formula; space group; system; functional; volume [Å³/atom]; experiment
HfS2; Fd-3m, cubic; -; r²SCAN; 23; -
SnTaNbSO5; Cm; -; r²SCAN; 17; -
CuIn2SnBi; P3m1, trigonal; -; rVV10; 27; -
CuAsS; P-3m1; -2.4% biaxial strain in the (10-10) plane; MS0; 19; unstrained CuAsS (Pnma): volume 19.37 Å³/atom (diffraction)
BaAs3; C2/m, monoclinic; +0.8% isotropic strain within the (001) plane; HSE; 28; -
Cu2InGa; P4/mmm; -; GGA-PBEsol; 15; -
PdAg7; Fm-3m, cubic; -; GGA-PBEsol; 16; -
CdO; Fm-3m, cubic; -1.6% isotropic strain within the (001) plane; r²SCAN; 13; unstrained CdO (Fm-3m): volume 12.95 Å³/atom (diffraction)